Task: estimate the DFT-r2SCAN result for BaSrHgGe in F-43m, #216.
Answer: bulk modulus 34 GPa

Task: estimate the DFT-r2SCAN result for Ti4CP3 in P-3m1, #164.
Answer: bulk modulus 168 GPa

Task: estimate the r2SCAN+U result for δ-manganese orthogermanate.
Answer: bulk modulus 183 GPa
As measured, Mn2GeO4 (olivine, Pnma) has a bulk modulus of 123 GPa (powder, 300 K, high-pressure synchrotron x-ray diffraction).

Task: estimate the DFT-PBEsol result for LiZnGe in F-43m.
Answer: bulk modulus 56 GPa